Task: estimate the PBEsol result for trigonal Ta2TiV2N5 in P3m1, trigonal.
Answer: volume 9.6 Å³/atom

Q: What does HSE06 give for cubic Tl4As3Bi in P-43m, cubic?
A: The lowest optical phonon at the zone centre (negative if imaginary) is 22.48 cm⁻¹.

Task: estimate the PBEsol result for orthorhombic Al3BP3As in Pmm2, orthorhombic (remark: doubtful).
Answer: static dielectric constant 11.6

Q: What does PBEsol give for hexagonal FeIr3 in P63/mmc, hexagonal (remark: not the ground state)?
A: The volume is 13.4 Å³/atom.

Task: estimate the PBEsol result for rhombohedral Zn3CdO8 in R-3, rhombohedral.
Answer: bulk modulus 147 GPa

Q: What does r²SCAN give for orthorhombic Ta2Nb2AsP3 in Pmm2, orthorhombic?
A: The volume is 16.2 Å³/atom.

Task: estimate the vdW-DF-cx result for LiAgIn2Se3Te in P1.
Answer: formation energy -0.54 eV/atom

Q: What does PET-OMat-S (machine-learned potential) give for monoclinic Ga4TeS3Se2 in Cm, monoclinic?
A: The volume is 28.2 Å³/atom.

Task: estimate the r²SCAN result for 3R-copper indium oxide (applied [0001]–[1-100] shear of +1.2%).
Answer: energy relative to the unstrained cell 0.116 meV/atom and shear stress 0.226 GPa

Q: What does HISS give for tetragonal yttrium disilicide?
A: The volume is 18.9 Å³/atom.
When YSi2 (P6/mmm) is measured, the volume is 17.53 Å³/atom (diffraction).

Task: estimate the HSE06 result for rhombohedral Mg2Zn3S4Se in R3m, rhombohedral (lattice fixed to that of Mg2Cd3S4Se) (remark: without LO-TO splitting).
Answer: highest zone-center phonon frequency 342 cm-1

Task: estimate the optPBE-vdW result for Sn2SiC in P3m1.
Answer: formation energy 0.45 eV/atom